Q: What does DFT (PBE) give for Ge at the As position in CuAu-I Ga0.5Al0.5As (1 of 16 replaced) (remark: doubtful)?
A: The substitution energy is 1.48 eV.

Q: What does PET-MAD-S 1.6 (machine-learned potential) give for a (11-20)-oriented surface of Al5PAs3Sb [#160] (8.1 Å thick film)?
A: The surface energy is 0.75 J/m^2.

Q: What does rev-vdW-DF2 give for Sb at the Se position (next to 3 Mo) in TaMoS2Se2 [#156] (1 of 8 replaced)?
A: The substitution energy is 1.96 eV.

Q: What does PET-OMAD-S (machine-learned potential) give for HfMoAs2 [Imm2]?
A: The wavenumber of the lowest-lying optical phonon at the Brillouin zone centre (negative if imaginary) is 115.7 cm^-1.

Task: estimate the DFT (PBEsol) result for ordered CdS0.75Te0.25 [#156].
Answer: calculated VBM–CBM gap 0.00 eV

Q: What does r2SCAN meta-GGA give for a (11-20)-oriented surface of PdTeSe [#156] (7.8 Å thick film)?
A: The work function φ is 4.75 eV.

Task: estimate the LAK result for vanadium monoarsenide [#194].
Answer: D(E) averaged from about 0.4 eV below to about 0.4 eV above EF 0.658 states/eV per atom

Task: estimate the CHGNet 0.3.0 (machine-learned potential) result for a (100)-oriented surface of ordered In0.5Ga0.5P [#31] (8.0 Å thick film).
Answer: surface energy 0.26 J/m^2

Task: estimate the DFT (PBE) result for a neutral Se vacancy in RbLuSe2 [#166] (relative to the pure elements, supercell of 28 atoms).
Answer: energy of formation 4.54 eV

Q: What does DFT-LDA give for a neutral Si vacancy (next to 3 Ge and 1 Si) in ordered Si0.375Ge0.625 [#25] (+0.75% biaxial strain in the (100) plane (cubic {110}), 32-atom supercell)?
A: The calculated ε(lowest unoccupied) − ε(highest occupied) is 0.000 eV.

Q: What does DFT (PBEsol) give for a (110)-oriented surface of Ca2ZnN2 [#139] (10.0 Å thick film)?
A: The average nearest-neighbor distance is 2.038 angstrom, the distance between the top and bottom atomic planes of the slab is 7.634 angstrom and the shortest interatomic distance is 1.825 angstrom.

Q: What does PBE+D3 give for a (0001) film of CdSnO3 (about 15 Å thick (on the ordered crystal's own axes), with Mg for the outermost Cd)?
A: The IP is 6.05 eV.

Q: What does PET-MAD-S 1.6 (machine-learned potential) give for Au3CuSn4 [C2/m]?
A: The V/N is 21.9 Å³/atom.

Task: estimate the HSE06 hybrid DFT result for rock-salt YN [Fm-3m].
Answer: calculated lowest direct bandgap 1.598 eV
In experiments on YN (Fm-3m), the smallest direct gap is 1.45 eV (powder, optical absorption edge).

Task: estimate the r2SCAN meta-GGA result for neutral antisite Ti on the Al sublattice (next to 8 Al and 4 Ti) in Ti4Nb3Al9 [#123] (supercell size: 32 atoms).
Answer: average outward movement of the atoms coordinating the defect site 0.023 angstrom and largest displacement magnitude among host-lattice atoms 0.104 angstrom

Task: estimate the r2SCAN+rVV10 result for Pd at the Rh position in Ti2Ru3RhAl2 [#123] (1 of 4 replaced).
Answer: D(E) averaged from about 0.4 eV below to about 0.4 eV above EF 0.393 states/eV per atom

Q: What does PBE+D3(BJ) give for HfVS4 [#10]?
A: The heat of formation is -1.27 eV/atom.

Q: What does PET-OMat-S (machine-learned potential) give for Al3InN4 [P-43m]?
A: The transverse sound velocity vt of the polycrystalline aggregate is 4.793 km s⁻¹ and the Debye temperature from elastic constants is 695.3 K.

Task: estimate the DFT (PBE) result for the (11-20) surface of InAlSb2 [R3m] (9.0 Å film).
Answer: calculated lowest direct bandgap 1.061 eV

Q: What does DFT (PBEsol) give for a (10-10)-oriented surface of CuAl3 [#164] (7.3 Å thick film)?
A: The D(E) averaged from about 0.2 eV below to about 0.2 eV above EF is 0.315 states/eV per atom.

Task: estimate the PBE+rVV10L result for a neutral Cd vacancy in ordered CdSe0.75S0.25 [#215] (supercell size: 32 atoms) (remark: doubtful: the moment doesn't fit the electron count, so bands are partly filled on this k-mesh).
Answer: calculated largest energy gap near the Fermi level 0.759 eV and calculated ε(lowest unoccupied) − ε(highest occupied) 0.000 eV

Q: What does r2SCAN meta-GGA give for Fe at the Mo position in HfZrWMo3 [#160] (1 of 12 replaced) (remark: doubtful)?
A: The largest single-site spin moment (m_max) is 2.200 μ_B.

Q: What does HSE06@PBE give for a (001)-oriented surface of pyrite-type CdS2 (9.4 Å thick film)?
A: The calculated VBM–CBM gap is 2.03 eV.

Q: What does DFT (PBEsol) give for a (110)-oriented surface of calcium fluoride hydride [#216] (9.5 Å thick film)?
A: The calculated VBM–CBM gap is 3.86 eV.